Computed values

r²SCAN gives AlGa3P2As2 (P1) an a of 3.935 Å, a cell length b of 6.813 Å and a cell length c of 6.814 Å.
PBE+D3 predicts that S incorporated on the As sublattice (site 5 of 6) in AlGa2As3 (Cm) (8.33% S) (remark: doubtful) has a net spin magnetic moment per cell of 0.000 Bohr magnetons and a max. atomic spin moment m_s of 0.000 Bohr magnetons.
GGA-PBE predicts that ZnO(10-10) (11.4 Å film) has an avg. NN distance r_NN of 1.941 Å, a vertical distance between the film's topmost and bottommost nuclei of 9.445 Å and a shortest interatomic distance of 1.863 Å.
MACE-MPA-0 (machine-learned potential) gives RuTiO4 (P-421m) a formation energy of -2.10 eV/atom.
PBE+D3(BJ) predicts that Zn3Hg3Se3Te2S (P31m) has a B_0 of 56 GPa.
revPBE predicts that MoZrN2(11-20) (P-6m2) (5.5 Å film) has a WF of 2.81 eV.
GGA-PBEsol predicts that NbTi5N6 (C2/m) has an a of 9.936 Å, a cell length b of 2.995 Å, a cell length c of 8.468 Å, a density of 6.062 g/cc, an avg. NN distance r_NN of 2.095 Å and a conventional unit cell angle β of 115.2 °.
GGA-PBEsol predicts that SiGe5N8 (I-4) (remark: doubtful) has a directionally averaged hole effective mass (harmonic mean) of 1.419 mₑ.
GGA-PBEsol predicts that the (010) surface of NaLiSb2Se4 (Cm) (14.3 Å film) has a surface energy σ of 0.22 J m⁻².
GGA-PBEsol gives the (111) surface of Cu2O (Pn-3m) (7.3 Å film) a surface energy σ of 0.94 J m⁻².
GGA-PBEsol predicts that a (001) surface slab of NiS (about 14 Å thick, with O for the outermost S) has a density of states within about 0.2 eV of the Fermi energy of 0.704 states/eV per atom, a spin polarisation near the Fermi level of -20.69 % and a max. atomic spin moment m_s of 1.127 Bohr magnetons.
r²SCAN predicts that a neutral vacant Si site (site 1 of 9) in GeSi3 (Pm) (24-atom cell) has a mean outward relaxation of the nearest neighbours around the defect of -0.032 Å and a maximum host-atom displacement Δr_max of 0.325 Å.
GGA-PBEsol predicts that FeLiP (P4/nmm) has a density of states within about 0.4 eV of the Fermi energy of 0.492 states/eV per atom.
LDA predicts that a (110) surface slab of CsI (about 10 Å thick, with Tl for the outermost Cs) has an IP of 5.69 eV.
revTPSS predicts that Pb3SSe2(001) (Immm) (6.4 Å film) has a theoretical VBM–CBM gap of 0.00 eV.
HSE06@PBE gives a neutral Si-on-Ge antisite in GeSiO4 (Cmmm) (24-atom cell) a theoretical largest eigenvalue gap in the neighborhood of the Fermi level of 4.713 eV and a theoretical E_gap (HOMO-LUMO) of 4.713 eV.
PW91 predicts that In2CO(11-20) (P3m1) (5.5 Å film) (remark: doubtful: it includes the strain energy of another functional's geometry) has a surface energy σ of 1.02 J m⁻².
HSE06@PBE gives Al3GaS6(010) (Cm) (3.6 Å film) an E_vac − E_CBM of 3.60 eV.
GGA-PBE gives N substituting for O (next to 2 Ta) in Ba2ScTaO6 (Amm2) (1 in 18) (remark: doubtful: the moment doesn't fit the electron count, so bands are partly filled on this k-mesh) a net spin magnetic moment per cell of 0.555 Bohr magnetons and a max. atomic spin moment m_s of 0.197 Bohr magnetons.
GGA-PBE gives Ni a V/N of 10.9 Å3/atom. Measurements on Ni (Fm-3m) find a volume of 10.94 Å³/atom (293 K, diffraction).
vdW-DF2 predicts that a two-dimensional (2D) nanosheet of r-BN (1 layer) has an IP of 6.07 eV.
HSE predicts that the (001) surface of diamond cubic Si (Fd-3m) (9.6 Å film, hydrogen-capped) has an IP of 5.55 eV.
PET-OMat-S (machine-learned potential) predicts that Zr2CS MAX phase(11-20) (P63/mmc) (8.5 Å film) has a surface energy σ of 2.06 J m⁻².
optB88-vdW predicts that a neutral vacant Se site in ZrHfSe2Te2 (P-3m1) (24-atom cell, from the pure elements) (remark: doubtful: it includes the strain energy of another functional's geometry) has an E_form of 3.76 eV.
GGA-PBEsol predicts that the (10-10) surface of Zr2AlN (P63/mmc) (8.4 Å film) has a WF of 3.92 eV.
GGA-PBE gives PrSbTe(100) (P4/nmm) (4.4 Å film) a density of states within about 0.2 eV of the Fermi energy of 1.765 states/eV per atom, a spin polarisation near the Fermi level of 90.13 % and a max. atomic spin moment m_s of 2.038 Bohr magnetons.
PET-OMAD-S (machine-learned potential) gives SnGe5Si10 (P1) a formation energy of 0.04 eV/atom.
LDA gives In incorporated on the Co sublattice in CoFeC2O6 (R-3) (1 in 4) an energy of substitution of -1.13 eV.
GGA-PBE gives MgGeN2 (P3m1) a theoretical VBM–CBM gap of 0.21 eV. When MgGeN2 (Pna21) is measured, the band gap is 4.28 eV (film, optical transmittance).
GGA-PBE gives ZnAu3(111) (Pm-3m) (4.6 Å film) a WF of 4.82 eV.
MACE-MPA-0 (machine-learned potential) predicts that Sr incorporated on the Ca sublattice in CuCaO2 (P4/mmm) (1 in 8) has an energy of substitution of 0.35 eV.
r²SCAN gives Ti3ZrN4 (C2/m) a density of states within about 0.4 eV of the Fermi energy of 0.395 states/eV per atom.